MnFe4Co6Si in Immm, orthorhombic, pH: 0 by a Pourbaix diagram (r²SCAN, with tabulated energies of ions and oxides) → energy above the Pourbaix hull at pH = 0 and E = 0.34 V 1.91 eV/atom, proportion of atoms other than O and H forming aqueous or gaseous species at 0.34 V and pH 0 100 %, volume of oxygen-bearing solid decomposition products relative to the original volume at 0.34 V and pH 0 0.0